Computed values

| crystal | space group | case | measured | method | remark | result |
|---|---|---|---|---|---|---|
| Pd8GaGe2(001) | Immm, orthorhombic | t_film = 5.8 Å | - | DFT-HSE06 | - | density of states within about 0.2 eV of the Fermi level 0.325 states/eV per atom |
| IrPt(001) | I4_1/amd, tetragonal | t_film = 7.8 Å | - | optPBE-vdW | doubtful | density of states within about 0.2 eV of the Fermi level 1.306 states/eV per atom |
| TiCo2Al | - | (100) film, about 9 Å thick (on the ordered crystal's own axes), with Ga for the outermost Al | - | vdW-DF-C09 | doubtful: the cells may be in different spin or electronic states, so their differences needn't come from the stated change | density of states within about 0.2 eV of the Fermi level 0.844 states/eV per atom |
| SnAs | - | (110) film, ~12 Å thick, outermost Sn replaced by Al | - | WC | doubtful | density of states within about 0.2 eV of the Fermi level 0.408 states/eV per atom |
| BaScAs(101) | P4/nmm, tetragonal | t_film = 7.9 Å | - | DFT-PBEsol | - | density of states within about 0.2 eV of the Fermi level 1.347 states/eV per atom |
| MgY3Ir3Zn2(010) | Amm2, orthorhombic | t_film = 12.2 Å | - | HSE12s | - | density of states within about 0.2 eV of the Fermi level 0.339 states/eV per atom |
| rutile VO2(110) | P4_2/mnm, tetragonal | t_film = 9.6 Å | - | vdW-DF2 | - | density of states within about 0.2 eV of the Fermi level 0.379 states/eV per atom; spin polarisation near the Fermi level 99.70 %; largest spin moment on one atom 1.562 μB |
| MgLaSn(100) | P4/nmm, tetragonal | t_film = 9.2 Å | - | DFT-HSE06 | - | density of states within about 0.2 eV of the Fermi level 0.574 states/eV per atom |
| Cu2Sb3 | R-3c | - | - | OFR2 | - | density of states within about 0.2 eV of the Fermi level 0.365 states/eV per atom |
| Rh3In(100) | I4/mmm, tetragonal | t_film = 3.9 Å | - | HISS | - | density of states within about 0.2 eV of the Fermi level 0.758 states/eV per atom |
| BaPd2SnSb(100) | P4/nmm, tetragonal | t_film = 9.3 Å | - | MS-PBEl | - | density of states within about 0.2 eV of the Fermi level 0.654 states/eV per atom |
| Ca4Rh2Zn3 | C2/m, monoclinic | - | - | DFT (LDA) | - | density of states within about 0.2 eV of the Fermi level 0.512 states/eV per atom |
| Mg7In2(10-10) | P-31m, trigonal | t_film = 9.5 Å | - | DFT-HSE06 | - | density of states within about 0.2 eV of the Fermi level 0.346 states/eV per atom |
| Mn3Co2 | - | (001) film, ~9 Å thick ({11-21} of the parent hexagonal lattice) | - | BEEF-vdW | doubtful | density of states within about 0.2 eV of the Fermi level 1.320 states/eV per atom; spin polarisation near the Fermi level -7.64 %; largest spin moment on one atom 3.352 μB |
| SrMg2InSn(100) | I4mm, tetragonal | t_film = 9.3 Å | - | AM05 | doubtful | density of states within about 0.2 eV of the Fermi level 0.354 states/eV per atom |
| Ag5Se2S(100) | Imm2, orthorhombic | t_film = 4.4 Å | - | DFT (LDA) | doubtful | density of states within about 0.2 eV of the Fermi level 0.322 states/eV per atom |
| YScSi | I4/mmm | (001) surface, 7.6 Å film | - | AM05 | - | density of states within about 0.2 eV of the Fermi level 1.486 states/eV per atom |
| PtCuAl(11-20) | P-3m1, trigonal | t_film = 6.4 Å | - | DFT-r2SCAN | doubtful | density of states within about 0.2 eV of the Fermi level 0.411 states/eV per atom |
| CePd2In | P6_3/mmc, hexagonal | - | ordered moment = 0.11 μB (for Ce, In NMR and NQR in the antiferromagnetic state) | mBEEF | - | density of states within about 0.2 eV of the Fermi level 1.155 states/eV per atom; spin polarisation near the Fermi level 55.61 %; largest spin moment on one atom 0.864 μB |
| CoNi2Al2 | I4/mmm | (001) surface, 21.5 Å film | - | DFT-PBEsol | - | density of states within about 0.2 eV of the Fermi level 0.577 states/eV per atom |
| CoNi2 | P-3m1, trigonal | - | - | PBEsol+SOC | - | density of states within about 0.2 eV of the Fermi level 1.200 states/eV per atom; largest spin moment on one atom 1.674 μB; largest orbital moment on one atom, in size 0.072 μB |
| RhPdGa(100) | I4mm, tetragonal | t_film = 11.6 Å | - | DFT-PBEsol | - | density of states within about 0.2 eV of the Fermi level 0.744 states/eV per atom |
| Ir2RhCo3(11-20) | P3m1, trigonal | t_film = 6.6 Å | - | DFT-PBEsol | - | density of states within about 0.2 eV of the Fermi level 1.304 states/eV per atom; spin polarisation near the Fermi level -25.81 %; largest spin moment on one atom 1.904 μB |
| Co2Ni3Al2 | C2/m | - | - | DFT-PBEsol | - | density of states within about 0.2 eV of the Fermi level 0.899 states/eV per atom; spin polarisation near the Fermi level -39.23 %; shear modulus (Hill average) 76.42 GPa; Young's modulus (Hill average) 202.4 GPa; largest spin moment on one atom 1.325 μB; Poisson's ratio (Hill average) 0.325 |